First-principles data

Within LDA, tetragonal RbLiZnS$_{2}$ (I$\bar{4}$m2) is found to have a formation enthalpy of -1.3 eV/atom.
monoclinic CsAgCdO$_{2}$ (C2/m) was studied in r2SCAN, where its formation enthalpy equals -0.9 eV/atom.
rhombohedral Rb$_{4}$ZnAs$_{2}$ (R$\bar{3}$m) was studied in PBEsol (remark: without LO-TO splitting), where its top zone-centre optical mode equals 322 cm⁻¹.
trigonal SrLaIr (P3m1) was studied in r2SCAN, where its formation enthalpy equals -0.5 eV/atom.
Within MACE-MPA-0 (machine-learned potential), eta-AuSn4 (Ccce) (+1.6% uniaxial strain along [001]) (remark: without LO-TO splitting) is found to have a top zone-centre optical mode of 121 cm⁻¹.
InSbSe3 (P21/m) was studied in HSE06+D3(BJ) (remark: doubtful: the gap is so narrow that the bands may be inverted), where its direction-averaged hole mass m$_{h}$ (harmonic mean) equals 0.529 m0.
rhombohedral Zr$_{2}$W$_{2}$C$_{3}$ (R$\bar{3}$m) was studied in r2SCAN, where its phonon contribution to the basal-plane electrical resistivity at 300 K equals 56.78 micro-ohm cm, its c-axis resistivity due to electron-phonon scattering at 300 K equals 68.12 micro-ohm cm, its λ$_{e}$-ph equals 0.665 and its mean free path of electrons at 300 K equals 3.970 nm.
TlCu2InCl6 (R-3) (at 2 GPa) was studied in PET-OMat-S (machine-learned potential), where its lowest zone-centre optic mode frequency (negative when imaginary) equals 35.02 cm⁻¹.
HP3-SiS$_{2}$ (under biaxial strain of +0.8% in the (110) plane) was studied in PBEsol, where its average volume per atom equals 22 Å^3/atom. Experiment gives unstrained SiS2 (I-42d) a volume of 21.34 Å³/atom (diffraction).
CsSrBr3 (Pnma) was studied in PBEsol, where its average volume per atom equals 37 Å^3/atom.
MoPd3 (Pmmn) was studied in HISS, where its near-Fermi-level density of states (DOS, window half-width ≈ 0.2 eV) equals 0.485 states/eV per atom.
Within PET-OMat-S (machine-learned potential), Zr8AlGa (P4/m) is found to have an elastic modulus C$_{44}$ of 53.04 GPa, a VRH Poisson's ratio of 0.333, a v$_{L}$ (polycrystal) of 4.485 km s⁻¹, a speed of sound (shear waves, polycrystal) of 2.243 km s⁻¹ and an elastic-constant Debye temperature T$_{D}$ of 269.4 K.